DFT results

Task: estimate the PBEsol result for NbSi2C3 in P3m1.
Answer: cell parameter a 3.149 angstrom and c lattice constant 8.058 angstrom

Task: estimate the GFN1-xTB (tight binding) result for TaW2MoS8 in P-6m2.
Answer: electronic density of states near the Fermi level (within about 0.4 eV) 0.231 states/eV per atom

Q: What does PBEsol give for the (010) surface of TaVO5 in P21/m (5.6 Å film)?
A: The IP is 6.92 eV.

Task: estimate the HSE06@PBE result for the (001) surface of orthorhombic barium iodide in Pnma (5.4 Å film).
Answer: theoretical min. direct gap 5.308 eV

Q: What does PET-OMat-S (machine-learned potential) give for the (100) surface of monoclinic Mo2W2Ta in C2/m (6.5 Å film)?
A: The surface energy σ is 3.41 J m-2.

Task: estimate the r2SCAN+D3(BJ) result for the (100) surface of Sr2ZrTiO6 in I4/m (8.4 Å film) (remark: doubtful: it includes the strain energy of another functional's geometry).
Answer: surface energy σ 1.46 J m-2

Experimentally, CeRuPO (P4/nmm) has a = 4.028, c = 8.256 Å (tetragonal ZrCuSiAs type, powder X-ray diffraction).
Task: estimate the PBEsol result for CeRuPO in P4/nmm.
Answer: cell parameter a 3.971 angstrom and c lattice constant 7.861 angstrom

Q: What does HSEsol give for the (0001) surface of ilmenite-type magnesium titanate (9.4 Å film)?
A: The conduction band minimum below the vacuum level is 1.49 eV.

Task: estimate the PBEsol result for the (010) surface of orthorhombic NbTiO4 in Cmmm (6.8 Å film).
Answer: surface energy σ 0.63 J m-2

Task: estimate the PBE result for neutral v_Al in orthorhombic AlInN2 in Pmc21 (32-atom cell).
Answer: mean radial displacement of the defect's first coordination shell (positive outward) 0.305 angstrom and largest displacement of a host atom 0.363 angstrom

Task: estimate the PBE result for the (110) surface of Heusler GaMnCo2 in Fm-3m (8.1 Å film).
Answer: electronic density of states near the Fermi level (within about 0.2 eV) 0.973 states/eV per atom and largest local spin magnetic moment μ_spin 3.154 Bohr magnetons

Q: What does PBE give for orthorhombic Nb2TaNa3O9 in Amm2?
A: The V/N is 12.6 Å3/atom.

Task: estimate the r2SCAN result for Cd_Y in tetragonal Sc4YN5 in I4/mmm (1 in 5).
Answer: cell parameter a 3.238 angstrom, c lattice constant 22.97 angstrom, ⟨d⟩ from the doped site to its 6 NNs 2.386 angstrom and relative change in volume per atom -0.580 %

Q: What does r2SCAN+rVV10 give for Co_Ni in gaspéite (nickel carbonate) (1 in 8)?
A: The net spin magnetisation per cell is 1 Bohr magnetons and the largest local spin magnetic moment μ_spin is 2.696 Bohr magnetons.

Q: What does LDA give for triclinic HfSi2GeO8 in P-1?
A: The enthalpy of formation is -2.96 eV/atom.

Q: What does PW91 give for a (111)-oriented film of Zr (zirconium) (about 10 Å thick, with Hf for the outermost Zr)?
A: The electronic density of states near the Fermi level (within about 0.2 eV) is 1.537 states/eV per atom.

Q: What does MACE-MPA-0 (machine-learned potential) give for the (100) surface of tetragonal CdKSb in P4/nmm (4.8 Å film)?
A: The surface energy σ is 0.35 J m-2.

Q: What does LDA give for neutral v_Se (site 1 of 2) in trigonal Mo2SSe2Te in P3m1 (under +1.6% of biaxial strain in the (0001) plane, 24-atom cell)?
A: The theoretical electronic gap between occupied and empty levels is 0.074 eV.

Q: What does HSE06@PBE give for the (110) surface of tetragonal K2ClBr in P4/mmm (9.8 Å film)?
A: The IP is 7.01 eV.

Task: estimate the PBEsol result for the (010) surface of orthorhombic Pb2ZrTiO6 (PZT 50/50) in Amm2 (16.0 Å film).
Answer: surface energy σ 0.79 J m-2

Task: estimate the PBEsol0 result for Se_Te in hexagonal InMo3Te3 in P63/m (16.7% Se).
Answer: theoretical electronic gap between occupied and empty levels 0.000 eV

Q: What does PBE+D3 give for N substituting for O (site 5 of 6) in SnSiO4 in P2 (4.17% N)?
A: The net spin magnetisation per cell is 1 Bohr magnetons and the largest local spin magnetic moment μ_spin is 0.757 Bohr magnetons.

Task: estimate the PBEsol result for a two-dimensional (2D) nanosheet of SnTiTeSSe2 (remark: doubtful: it includes the strain energy of another functional's geometry).
Answer: enthalpy of formation -0.61 eV/atom

Q: What does PBEsol give for a neutral Al-on-Nb antisite in Nb6AlGa in Pm-3 (32-atom cell, from the pure elements)?
A: The E_form is -0.46 eV.